Compound & Space group & Theory & V/N [Å³ per atom] & experiment \\
\hline
Cr₃MnSi₄ & R3, No. 146 & DFT (PBEsol) & 11.7 & - \\
InGaO₃ & I4/mcm, No. 140 & DFT (PBEsol) & 10.8 & InGaO3 (P63/mmc): volume 11.42 Å³/atom (diffraction) \\